Simulation summary

crystal	symmetry	expt.	functional	volume [Å³/atom]
tetragonal LaFe$_4$Al$_8$	I4/mmm	-	DFT (r2SCAN)	15.3
hexagonal Cs$_2$CaScBr$_6$	P-6m2	-	r2SCAN+rVV10	34.2
tetragonal Pb$_2$ZrTiO$_6$	I4mm	-	r2SCAN+rVV10	13.4
orthorhombic HfZr$_5$Pt$_3$	Fmmm	-	DFT (r2SCAN)	20.2
rhombohedral La$_2$Pd$_7$Au$_3$	R3m	-	r2SCAN+rVV10	18.3
cubic ScPt$_2$Zn	Fm-3m	-	DFT (PBE)	16.2
tetragonal Li$_2$Zn$_3$O$_4$	P-4m2	-	DFT (r2SCAN)	10.5
orthorhombic Cs$_2$CuPaSe$_4$	Fddd	-	r2SCAN+rVV10	36.6
cubic MoS$_3$	Im-3	-	DFT (PBE)	18.6
orthorhombic Tl$_2$CuMnCl$_6$	Cmmm	-	r2SCAN+U+rVV10	23.2
rhombohedral LiOsWO$_6$	R3	-	DFT (r2SCAN)	11.1
monoclinic V$_2$MoO$_8$	C2	V2MoO8 (Cmm2): volume = 13.18 Å³/atom (diffraction)	DFT (r2SCAN)	15.8
K3NaS2	Ibam	-	HSEsol	32.7
monoclinic Na$_2$FeTeO$_6$	C2	-	r2SCAN+U	12.1
CsSmMnSe3	Cmcm	volume = 31.32 Å³/atom (153 K, diffraction)	r2SCAN+rVV10	31.0
cubic Li$_2$Gd	Fd-3m	-	DFT (PBE)	24.2